DFT results

Compound  Space group  measured  Method  Result
HfSSe  #186  -  QSGW  calculated VBM–CBM gap 1.79 eV
FePt3  #123  FePt3 (Pm-3m): volume 14.42 Å³/atom (diffraction)  EAM (force field)  V/N 13.9 Å3/atom